Relaxed structures from a DFT study of interstitial Fe in GaN (P63mc)

They can include metastable forms, forms that only their symmetry keeps from distorting, and reference structures, such as a clean host or a free molecule. Many lattices were held, and may come from another functional.

A supercell with the defect (1 Fe, 36 Ga and 36 N atoms, charge +2, net moment 4 μB), relaxed in r2SCAN:
73
Lattice="9.567 0 0 4.7835 8.2853 0 0 0 10.3854" pbc="T T T"
Fe 0 0 1.402
N 3.213 1.854 1.949
N 6.348 1.854 1.949
N 9.564 1.852 1.934
N 4.781 4.569 1.949
N 7.966 4.598 1.947
N 11.163 4.598 1.947
N 6.387 7.356 1.934
N 9.564 7.367 1.947
N 12.742 7.355 1.934
Ga 4.781 0.917 2.607
Ga 3.185 3.681 2.607
Ga 6.377 3.681 2.607
Ga 9.564 3.714 2.6
Ga 7.999 6.425 2.6
Ga 11.13 6.425 2.6
Ga 1.73 0.998 2.735
Ga 7.832 0.998 2.735
Ga 4.781 6.283 2.735
N 9.57 3.681 4.54
N 7.972 6.448 4.54
N 11.167 6.448 4.54
N 1.609 0.929 4.615
N 4.786 0.926 4.552
N 7.964 0.929 4.616
N 3.195 3.683 4.552
N 6.378 3.683 4.552
N 4.786 6.433 4.615
Ga 3.219 1.859 5.232
Ga 6.354 1.859 5.232
Ga 9.57 1.861 5.218
Ga 4.786 4.574 5.232
Ga 7.97 4.603 5.183
Ga 11.169 4.603 5.183
Ga 6.396 7.358 5.218
Ga 9.57 7.373 5.183
Ga 12.744 7.358 5.218
N 7.963 4.597 7.129
N 11.166 4.597 7.129
N 9.564 7.37 7.129
N 3.196 1.844 7.166
N 6.365 1.844 7.166
N 9.564 1.845 7.162
N 4.781 4.589 7.166
N 6.381 7.359 7.162
N 12.748 7.359 7.162
Ga 9.564 3.704 7.748
Ga 7.99 6.43 7.748
Ga 11.138 6.43 7.748
Ga 1.602 0.924 7.759
Ga 4.781 0.914 7.798
Ga 7.96 0.924 7.758
Ga 3.183 3.682 7.798
Ga 6.379 3.682 7.797
Ga 4.781 6.431 7.759
N 1.606 0.928 9.732
N 7.966 0.928 9.732
N 9.57 3.734 9.708
N 4.786 6.436 9.732
N 8.018 6.422 9.708
N 11.122 6.422 9.708
N 4.786 0.92 9.752
N 3.19 3.686 9.752
N 6.383 3.686 9.752
Ga 9.57 1.93 10.224
Ga 6.456 7.324 10.225
Ga 12.684 7.324 10.224
Ga 3.2 1.848 10.376
Ga 6.372 1.848 10.376
Ga 4.786 4.596 10.376
Ga 7.969 4.602 10.378
Ga 11.17 4.602 10.378
Ga 9.57 7.374 10.378

A supercell with the defect (1 Fe, 96 Ga and 96 N atoms, charge +2, net moment 4 μB), relaxed in r2SCAN:
193
Lattice="12.756 0 0 6.378 11.047 0 0 0 15.5782" pbc="T T T"
Fe 6.377 11.046 1.413
N 6.377 1.845 1.949
N 12.756 1.856 1.935
N 4.787 4.599 1.949
N 7.968 4.6 1.949
N 11.157 4.6 1.949
N 14.353 4.6 1.949
N 9.563 7.362 1.949
N 12.756 7.364 1.95
N 15.948 7.362 1.949
N 7.985 10.119 1.935
N 11.161 10.13 1.949
N 14.35 10.13 1.949
N 17.526 10.118 1.935
N 3.227 1.863 1.951
N 9.527 1.864 1.951
N 6.378 7.318 1.951
Ga 4.811 0.92 2.605
Ga 7.943 0.92 2.605
Ga 3.202 3.706 2.605
Ga 6.377 3.682 2.6
Ga 9.552 3.707 2.605
Ga 12.755 3.727 2.605
Ga 4.769 6.418 2.605
Ga 7.987 6.419 2.605
Ga 11.166 6.446 2.597
Ga 14.346 6.446 2.597
Ga 9.606 9.182 2.605
Ga 12.755 9.2 2.597
Ga 15.905 9.182 2.605
Ga 1.742 1.006 2.735
Ga 11.012 1.006 2.735
Ga 6.377 9.033 2.736
N 12.757 3.678 4.548
N 11.162 6.444 4.548
N 14.352 6.444 4.547
N 9.564 9.208 4.548
N 12.757 9.207 4.547
N 15.95 9.208 4.548
N 1.607 0.928 4.615
N 4.784 0.921 4.555
N 7.973 0.921 4.555
N 11.15 0.928 4.615
N 3.19 3.683 4.555
N 6.379 3.683 4.552
N 9.568 3.683 4.555
N 4.785 6.444 4.555
N 7.973 6.444 4.555
N 6.379 9.192 4.615
Ga 6.379 1.844 5.203
Ga 3.221 1.86 5.24
Ga 9.536 1.86 5.24
Ga 12.757 1.859 5.234
Ga 4.787 4.601 5.203
Ga 7.971 4.602 5.203
Ga 11.159 4.607 5.201
Ga 14.355 4.607 5.201
Ga 6.379 7.328 5.24
Ga 9.57 7.36 5.201
Ga 12.757 7.365 5.194
Ga 15.944 7.36 5.201
Ga 7.989 10.118 5.233
Ga 11.167 10.127 5.201
Ga 14.347 10.128 5.201
Ga 17.525 10.118 5.233
N 11.161 4.601 7.149
N 14.35 4.601 7.149
N 9.566 7.365 7.149
N 12.755 7.364 7.142
N 15.945 7.365 7.149
N 11.16 10.126 7.149
N 14.351 10.126 7.149
N 3.193 1.843 7.172
N 6.377 1.841 7.151
N 9.562 1.843 7.173
N 12.755 1.842 7.168
N 4.784 4.602 7.151
N 7.971 4.602 7.151
N 6.378 7.358 7.173
N 7.973 10.125 7.168
N 17.538 10.125 7.168
Ga 1.597 0.922 7.806
Ga 4.79 0.918 7.799
Ga 7.965 0.918 7.799
Ga 11.158 0.922 7.806
Ga 3.19 3.689 7.799
Ga 6.378 3.682 7.796
Ga 9.565 3.689 7.799
Ga 12.756 3.689 7.799
Ga 4.778 6.438 7.8
Ga 7.977 6.439 7.8
Ga 11.164 6.445 7.787
Ga 14.347 6.445 7.787
Ga 6.378 9.202 7.806
Ga 9.573 9.202 7.799
Ga 12.755 9.202 7.787
Ga 15.938 9.202 7.799
N 4.787 0.922 9.748
N 7.97 0.922 9.748
N 3.191 3.686 9.748
N 6.379 3.683 9.749
N 9.566 3.686 9.748
N 4.783 6.442 9.748
N 7.975 6.442 9.748
N 11.164 6.446 9.739
N 14.349 6.446 9.739
N 12.757 9.205 9.739
N 1.596 0.922 9.757
N 11.161 0.922 9.757
N 12.757 3.687 9.751
N 6.379 9.205 9.757
N 9.57 9.205 9.751
N 15.943 9.205 9.751
Ga 3.197 1.846 10.379
Ga 6.379 1.844 10.387
Ga 9.561 1.846 10.379
Ga 12.757 1.847 10.379
Ga 4.786 4.603 10.387
Ga 7.971 4.603 10.387
Ga 11.158 4.609 10.376
Ga 14.355 4.609 10.376
Ga 6.379 7.357 10.379
Ga 9.57 7.359 10.376
Ga 12.757 7.366 10.378
Ga 15.943 7.359 10.376
Ga 7.977 10.125 10.379
Ga 11.169 10.128 10.376
Ga 14.345 10.128 10.376
Ga 17.536 10.125 10.379
N 3.196 1.845 12.337
N 6.377 1.842 12.343
N 9.558 1.845 12.337
N 12.755 1.849 12.346
N 4.784 4.601 12.343
N 7.97 4.602 12.343
N 11.153 4.608 12.332
N 14.357 4.608 12.332
N 6.377 7.355 12.337
N 9.567 7.355 12.332
N 12.755 7.364 12.337
N 15.943 7.355 12.332
N 7.979 10.122 12.346
N 11.169 10.13 12.332
N 14.341 10.13 12.332
N 17.532 10.122 12.346
Ga 1.605 0.927 12.937
Ga 11.149 0.927 12.937
Ga 12.755 3.71 12.935
Ga 6.377 9.192 12.937
Ga 9.591 9.191 12.935
Ga 15.919 9.191 12.935
Ga 4.787 0.921 12.972
Ga 7.967 0.921 12.972
Ga 3.191 3.686 12.972
Ga 6.377 3.682 12.976
Ga 9.563 3.686 12.972
Ga 4.781 6.439 12.972
Ga 7.973 6.439 12.972
Ga 11.162 6.445 12.97
Ga 14.348 6.445 12.97
Ga 12.755 9.203 12.97
N 1.606 0.927 14.921
N 4.785 0.92 14.935
N 7.973 0.92 14.934
N 11.151 0.927 14.921
N 3.189 3.684 14.935
N 6.378 3.683 14.935
N 9.568 3.684 14.935
N 12.756 3.74 14.902
N 4.783 6.445 14.935
N 7.975 6.444 14.935
N 11.165 6.446 14.931
N 14.348 6.446 14.931
N 6.379 9.194 14.921
N 9.617 9.177 14.902
N 12.757 9.203 14.931
N 15.897 9.178 14.902
Ga 12.757 1.932 15.416
Ga 8.052 10.082 15.416
Ga 17.461 10.081 15.415
Ga 6.378 1.846 15.569
Ga 3.205 1.851 15.566
Ga 9.552 1.851 15.566
Ga 4.787 4.601 15.569
Ga 7.969 4.601 15.569
Ga 11.149 4.619 15.569
Ga 14.364 4.619 15.569
Ga 6.379 7.346 15.566
Ga 9.574 7.345 15.569
Ga 15.939 7.346 15.569
Ga 12.757 7.365 15.57
Ga 11.182 10.131 15.569
Ga 14.331 10.131 15.568

A supercell with the defect (1 Fe, 36 Ga and 36 N atoms, charge +2, net moment 4 μB), relaxed in HSE06 with r2SCAN's correction to the forces for the k-mesh:
73
Lattice="9.5511 0 0 4.7755 8.2715 0 0 0 10.3603" pbc="T T T"
Fe 0.004 0.005 1.289
N 9.548 1.842 1.936
N 7.952 4.59 1.945
N 11.143 4.59 1.945
N 6.371 7.346 1.934
N 12.723 7.345 1.934
N 9.548 7.353 1.945
N 3.205 1.85 1.951
N 6.341 1.849 1.952
N 4.773 4.566 1.952
Ga 4.773 0.916 2.602
Ga 3.181 3.675 2.602
Ga 6.365 3.674 2.602
Ga 9.548 3.702 2.594
Ga 7.981 6.417 2.594
Ga 11.115 6.416 2.594
Ga 1.716 0.989 2.721
Ga 7.83 0.986 2.72
Ga 4.771 6.289 2.718
N 4.779 0.926 4.544
N 3.191 3.676 4.544
N 6.366 3.676 4.544
N 9.554 3.674 4.532
N 7.958 6.438 4.532
N 11.149 6.438 4.532
N 1.604 0.927 4.602
N 7.953 0.926 4.601
N 4.778 6.426 4.6
Ga 3.211 1.854 5.218
Ga 6.347 1.854 5.218
Ga 9.553 1.855 5.205
Ga 4.778 4.571 5.218
Ga 7.956 4.594 5.167
Ga 11.151 4.594 5.167
Ga 6.383 7.347 5.206
Ga 12.724 7.347 5.206
Ga 9.553 7.361 5.167
N 7.949 4.588 7.11
N 11.148 4.588 7.11
N 9.549 7.359 7.11
N 3.189 1.84 7.153
N 6.358 1.84 7.153
N 9.549 1.841 7.151
N 4.773 4.586 7.154
N 6.37 7.347 7.151
N 12.727 7.347 7.151
Ga 1.599 0.922 7.745
Ga 7.949 0.921 7.747
Ga 9.549 3.702 7.72
Ga 4.773 6.423 7.748
Ga 7.981 6.417 7.72
Ga 11.117 6.417 7.721
Ga 4.774 0.913 7.778
Ga 3.179 3.677 7.778
Ga 6.368 3.676 7.778
N 1.597 0.922 9.725
N 4.779 0.919 9.731
N 7.963 0.92 9.728
N 3.185 3.681 9.731
N 6.372 3.68 9.731
N 9.553 3.741 9.678
N 4.777 6.439 9.729
N 8.016 6.404 9.678
N 11.09 6.403 9.678
Ga 9.555 1.957 10.191
Ga 6.473 7.297 10.194
Ga 12.633 7.295 10.199
Ga 3.196 1.846 10.358
Ga 6.361 1.845 10.359
Ga 4.778 4.589 10.359
Ga 7.954 4.593 10.356
Ga 11.152 4.593 10.356
Ga 9.553 7.363 10.356

A supercell with the defect (1 Fe, 36 Ga and 36 N atoms, charge +2, net moment 4 μB), relaxed in PBEsol with r2SCAN's correction to the forces for the k-mesh:
73
Lattice="9.5416 0 0 4.7708 8.2633 0 0 0 10.3637" pbc="T T T"
Fe 9.54 -0.001 1.441
N 3.205 1.849 1.941
N 6.331 1.849 1.941
N 9.539 1.846 1.93
N 4.768 4.556 1.941
N 7.944 4.585 1.941
N 11.134 4.585 1.941
N 6.37 7.337 1.931
N 9.539 7.348 1.941
N 12.707 7.335 1.93
Ga 4.768 0.914 2.6
Ga 3.176 3.671 2.6
Ga 6.36 3.671 2.6
Ga 9.539 3.706 2.596
Ga 7.979 6.407 2.596
Ga 11.098 6.406 2.596
Ga 1.728 0.997 2.733
Ga 7.807 0.998 2.734
Ga 4.768 6.261 2.734
N 4.774 0.924 4.54
N 3.186 3.674 4.54
N 6.362 3.674 4.54
N 9.545 3.673 4.53
N 7.952 6.431 4.53
N 11.137 6.431 4.53
N 1.606 0.928 4.607
N 7.942 0.928 4.608
N 4.774 6.415 4.608
Ga 3.212 1.855 5.221
Ga 6.335 1.856 5.221
Ga 9.545 1.857 5.206
Ga 4.774 4.56 5.221
Ga 7.949 4.591 5.175
Ga 11.14 4.591 5.175
Ga 6.379 7.339 5.206
Ga 12.71 7.339 5.206
Ga 9.544 7.354 5.175
N 3.189 1.84 7.149
N 6.347 1.84 7.149
N 9.539 1.84 7.143
N 4.768 4.575 7.149
N 7.943 4.585 7.116
N 11.135 4.585 7.116
N 6.364 7.339 7.143
N 9.539 7.349 7.116
N 12.714 7.339 7.143
Ga 1.598 0.922 7.737
Ga 7.938 0.922 7.737
Ga 9.539 3.692 7.736
Ga 4.768 6.413 7.737
Ga 7.967 6.414 7.736
Ga 11.111 6.414 7.736
Ga 4.768 0.912 7.781
Ga 3.174 3.672 7.781
Ga 6.362 3.672 7.782
N 1.608 0.929 9.701
N 4.774 0.918 9.73
N 7.94 0.929 9.701
N 3.182 3.676 9.73
N 6.366 3.676 9.73
N 9.545 3.716 9.692
N 4.774 6.413 9.701
N 7.991 6.409 9.692
N 11.098 6.408 9.692
Ga 9.545 1.908 10.207
Ga 6.424 7.313 10.207
Ga 12.664 7.313 10.207
Ga 3.192 1.844 10.35
Ga 6.356 1.844 10.35
Ga 4.774 4.584 10.35
Ga 7.948 4.59 10.355
Ga 11.141 4.59 10.355
Ga 9.544 7.355 10.354
